First-principles data

Task: estimate the r²SCAN+D3(BJ) result for β-indium monoselenide (P63/mmc) (+2% uniaxial deformation along [0001]) (remark: without LO-TO splitting).
Answer: ω_max(Γ) 228 cm⁻¹
When unstrained InSe (P63/mmc) is measured, the highest zone-centre phonon is 227 cm⁻¹ (micro-Raman at room temperature).

Q: What does r²SCAN+rVV10 give for rhombohedral Au2CoGaSc4 (R-3m)?
A: The formation energy from the elements is -0.63 eV atom⁻¹.

Task: estimate the PET-OMat-S (machine-learned potential) result for orthorhombic Ni3PSr4 (Pmm2).
Answer: Voigt–Reuss–Hill shear modulus 16.99 GPa, E_Hill 43.23 GPa, νH 0.272, speed of sound (longitudinal, polycrystalline) 3.494 km/s, speed of sound (shear waves, polycrystal) 1.955 km/s and θD from elastic constants 218.6 K

Task: estimate the PET-OMat-S (machine-learned potential) result for orthorhombic CoNiZnZr (F222) (remark: doubtful: it relaxed to a cell whose proportions differ from the given one's by over 8%).
Answer: formation energy from the elements -0.33 eV atom⁻¹

Task: estimate the r²SCAN result for orthorhombic As3CsMg2Pb2 (Pmmm) (in the CsMg2Cd2As3 lattice).
Answer: ⟨dNN⟩ 2.894 angstrom and average Pb-site bond length (4 nearest neighbors) 2.846 angstrom

Task: estimate the LDA result for Sr2B2O5 (Immm).
Answer: mh* (harmonic average over directions) 1.643 mₑ

Q: What does GGA-PBEsol give for trigonal HfS2Se2V (P-3m1)?
A: The DOS within ~0.2 eV of EF is 0.318 states/eV per atom, the spin polarization near the Fermi level is 46.68 % and the maximum site-projected spin moment is 1.053 μB.

Task: estimate the PET-OMat-S (machine-learned potential) result for tetragonal Mg2SrZn2 (I4/mmm).
Answer: second-order elastic constant C44 24.25 GPa and νH 0.330

Task: estimate the GGA-PBEsol result for tetragonal Fe4IrRhSi2 (P-4m2).
Answer: mass per unit volume 10.09 g/cc, ⟨dNN⟩ 2.482 angstrom, a-axis length 4.069 angstrom, lattice parameter c 5.713 angstrom and average Rh-site bond length (8 nearest neighbors) 2.480 angstrom

Q: What does r²SCAN give for Cd6SSe4Te (P3m1)?
A: The mass per unit volume is 6.787 g/cc, the ⟨dNN⟩ is 2.836 angstrom, the a-axis length is 4.038 angstrom, the lattice parameter c is 19.93 angstrom and the Cd-site bond distance averaged over the first neighbor shell is 2.851 angstrom.

Q: What does GGA-PBEsol give for trigonal ClCoO6Rb (P312)?
A: The net magnetic moment μ is 0.11 μ_B/atom.

Task: estimate the MACE-MPA-0 (machine-learned potential) result for rhombohedral C4Ti2VW (R-3m).
Answer: formation energy from the elements -0.59 eV atom⁻¹

Task: estimate the GGA-PBEsol result for rhombohedral Al2InLaO6 (R32) (remark: doubtful).
Answer: mh* (harmonic average over directions) 1.707 mₑ

Task: estimate the GGA-PBEsol result for rhombohedral HgInSbSe (R3m).
Answer: formation energy from the elements -0.16 eV atom⁻¹

Task: estimate the rVV10 result for HfTiZr4Si4 (P4/m).
Answer: calculated electronic band gap 0.00 eV

Q: What does HSE03 give for monoclinic silver chromium thiophosphate (P2/c) (remark: not the ground state)?
A: The calculated electronic band gap is 1.86 eV.
Experimentally, AgCrP2S6 (P2/c) has an optical gap of 1.32 eV (300 K, absorption onset from transmission and reflection).

Q: What does r²SCAN give for CuHg2AlTe4 (Pmn21) (-3% uniaxial strain along [100])?
A: The atomic volume is 30.8 Å³/atom.

Q: What does GGA-PBEsol give for monoclinic Ag2Au6GaSb (C2)?
A: The formation energy from the elements is -0.04 eV atom⁻¹.

Task: estimate the HSE06+D3(BJ) result for monoclinic C2H3CuClN (P21/m) (remark: doubtful: it includes the strain energy of another functional's geometry).
Answer: formation energy from the elements -0.10 eV atom⁻¹

Q: What does GGA-PBEsol give for monoclinic CoFe2Mn3 (P2/m) (remark: not the ground state; doubtful)?
A: The DOS within ~0.2 eV of EF is 1.464 states/eV per atom.

Q: What does GGA-PBEsol give for trigonal praseodymium(III) oxide (P-3m1) (under biaxial strain of -2.4% in the (11-20) plane)?
A: The net magnetic moment μ is 0.80 μ_B/atom.

Task: estimate the WC result for cubic AgInSn (F-43m).
Answer: DOS within ~0.2 eV of EF 0.369 states/eV per atom and mean carrier speed at the Fermi energy 9.554 10⁵ m/s

Task: estimate the GGA-PBEsol result for orthorhombic Cl3IO8Rb4 (Imm2).
Answer: atomic volume 20.2 Å³/atom

Q: What does optB88-vdW+SOC give for CoRu2Sb (Fm-3m)?
A: The net magnetic moment μ is 0.58 μ_B/atom.

Task: estimate the r²SCAN result for monoclinic Ca2CoNi3 (C2/m) (+3.6% uniaxial deformation along [010]).
Answer: calculated electronic band gap 0.00 eV

Task: estimate the AM05+U result for Cu2NiSnO4 (P2/m) (spins up-down-up-down).
Answer: maximum site-projected spin moment 1.762 μB and total energy relative to the ferromagnetically initialised calculation -3.185 meV per Ni atom

Q: What does rev-vdW-DF2 give for rhombohedral BiGe3ScTe6 (R3m) (at 6 GPa) (remark: doubtful: the average over energy may be far from the value at the Fermi level itself, and can even change the other way)?
A: The DOS within ~0.4 eV of EF is 0.287 states/eV per atom.

Task: estimate the HSE result for triclinic AgAuLa2O4 (P-1) (-1% uniaxial deformation along [010]).
Answer: effective mass of electrons 0.60 mₑ

Q: What does BEEF-vdW give for trigonal PtS6Sn2 (P-3m1)?
A: The formation energy from the elements is -0.41 eV atom⁻¹.

Q: What does SOGGA11 give for monoclinic ordered Mo0.75W0.25O3 (Cm) (under biaxial strain of +2% in the (001) plane)?
A: The calculated smallest valence-to-conduction band gap at the same k-point is 2.170 eV.

Q: What does GGA-PBEsol give for orthorhombic CdSnTe4Zn2 (Ama2) (remark: doubtful: the gap is so narrow that the bands may be inverted)?
A: The effective mass of electrons is 0.31 mₑ.

Q: What does r²SCAN give for monoclinic S2Sb3Te2 (C2/m) (remark: doubtful: it includes the strain energy of another functional's geometry)?
A: The formation energy from the elements is -0.04 eV atom⁻¹.